PBEsol+SOC predicts that Hg2CuTi-type Mn$_{2}$CoGe ((001) in-plane biaxial strain of -0.75%) (remark: doubtful) has a magnetization M of 0.7 μB per atom. In the lab, unstrained Mn2CoGe (F-43m) shows a saturation moment per atom of 0.7475 μB (polycrystal, 5 K, SQUID).
PET-OMat-S (machine-learned potential) gives TiIrO3 (R3c) (remark: without LO-TO splitting) a top zone-centre optical mode of 536 cm⁻¹.
WC predicts that rocksalt indium antimonide (Fm$\bar{3}$m) (at 1 gigapascals) has a density of electronic states g(E) within roughly 0.2 eV on either side of the Fermi level of 0.623 states/eV per atom and a Fermi velocity averaged over the Fermi surface of 9.965 10⁵ m/s.
WC predicts that CaMgAu$_{4}$ (F$\bar{4}$3m) (remark: doubtful: it includes the strain energy of another functional's geometry) has a formation enthalpy of -0.5 eV atom⁻¹.